{"compound": "ISbSe2Zn", "space_group": "C2/m", "method": "PBEsol", "volume [Å³/atom]": 25.4}
{"compound": "AgCa2CuF2S2", "space_group": "P-4m2", "system": "at the lattice parameters of Sr2AgCuS2F2", "method": "evGW0@r2SCAN", "onset of strong absorption (10 per μm) [eV]": 4.007, "reflectance at 589 nm [%]": 17.51, "refractive index at 589 nm": 2.435, "extinction coefficient at 589 nm": 0.095, "refractive index at 193 nm": 1.868, "extinction coefficient at 193 nm": 1.396}
{"compound": "Ba2Se3SiTe", "space_group": "P2_1/m", "method": "B3LYP", "calculated band gap [eV]": 3.09}
{"compound": "Br6CsPSn", "space_group": "P312", "method": "TM", "formation energy [eV/atom]": -0.90}
{"compound": "WMo10", "space_group": "C2/m", "method": "PET-OMat-S (machine-learned potential)", "lowest optical phonon at the zone centre (negative if imaginary) [cm⁻¹]": 85.10}
{"compound": "AsGeSe", "space_group": "Pnna", "system": "+1.5% strain applied along the [100] axis", "method": "HSE06+D3(BJ)", "calculated band gap [eV]": 2.27}
{"compound": "CoNi5In2", "space_group": "I4/mmm", "method": "HISS", "remark": "doubtful: the cell isn't fully relaxed", "magnetic moment [μB/atom]": 0.81}
{"compound": "O'3-NaNiO2", "space_group": "C2/m", "system": "+1.5% biaxial strain in the (001) plane", "method": "MACE-MPA-0 (machine-learned potential)", "volume [Å³/atom]": 10.5, "experimental value": "unstrained NaNiO2 (C2/m): volume 9.98 Å³/atom (diffraction)"}
{"compound": "NbNi3Si2", "space_group": "C2/m", "method": "PET-OMat-S (machine-learned potential)", "formation energy [eV/atom]": -0.55}
{"compound": "TiCoCu", "space_group": "I4mm", "method": "EAM (force field)", "remark": "doubtful: it relaxed to a cell whose proportions differ from the given one's by over 8%", "volume [Å³/atom]": 13.4}
{"compound": "Br6ClCu3I2", "space_group": "C2/m", "method": "SOGGA", "formation energy [eV/atom]": -0.27}
{"compound": "Ba4Hf3S10", "space_group": "I4/mmm", "method": "PBEsol", "electron effective mass [m_e]": 0.23}
{"compound": "montroydite (HgO)", "space_group": "Pnma", "system": "-2.4% biaxial strain in the (010) plane, other dimensions held", "method": "ωB97X", "calculated band gap [eV]": 7.26, "experimental value": "unstrained HgO (Pnma): band gap 1.9 eV (powder)"}
{"compound": "N6Sc8Zr", "space_group": "R-3", "method": "MS-PBEl", "remark": "doubtful: it includes the strain energy of another functional's geometry", "formation energy [eV/atom]": -1.51}
{"compound": "Co3NPt", "space_group": "P-4m2", "method": "MACE-MPA-0 (machine-learned potential)", "remark": "not the ground state", "volume [Å³/atom]": 10.6}
{"compound": "B2 RuV", "system": "under an applied pressure of 12 GPa", "method": "MS-PBEl", "volume [Å³/atom]": 12.8, "experimental value": "RuV (Pm-3m) at ambient pressure: volume 13.37 Å³/atom (diffraction)"}
{"compound": "Bi2OS2", "space_group": "P4/nmm", "method": "HSE06+D3(BJ)", "bulk modulus [GPa]": 78}
{"compound": "Al5Pt3", "space_group": "Cmmm", "method": "r2SCAN", "density of states within about 0.2 eV of the Fermi level [states/eV per atom]": 0.238}
{"compound": "Co12Mo2TaW", "space_group": "P-6m2", "method": "PBEsol+DMFT", "calculated band gap [eV]": 0.00}
{"compound": "C18H10Cl2N2O4", "space_group": "P2_1/c", "method": "r2SCAN+D3(BJ)", "lattice constant a [Å]": 12.03, "lattice constant c [Å]": 17.46, "density [g/cm³]": 1.802, "mean distance to the nearest neighbour [Å]": 1.202, "β of the conventional cell [°]": 114.2, "shortest distance from C to its first shell of neighbours [Å]": 1.080}
{"compound": "CO2-III", "space_group": "Cmce", "system": "at 4 GPa", "method": "r2SCAN+D3(BJ)", "hole mass (harmonic mean over directions) [m_e]": 2.181}
{"compound": "Ga2IrSr2", "space_group": "C2/m", "method": "GAM", "volume [Å³/atom]": 27.2}
{"compound": "ordered Hg0.2Zn0.8S0.4Te0.6", "space_group": "R3m", "system": "(0001) plane strained biaxially by -1%", "method": "PET-OMAD-S (machine-learned potential)", "volume [Å³/atom]": 25.1}
{"compound": "ordered BaSi0.5Ge0.5Te3", "space_group": "P-1", "system": "P-1-type order, 100% pairs of dissimilar atoms", "method": "PBEsol", "formation energy [eV/atom]": -0.69}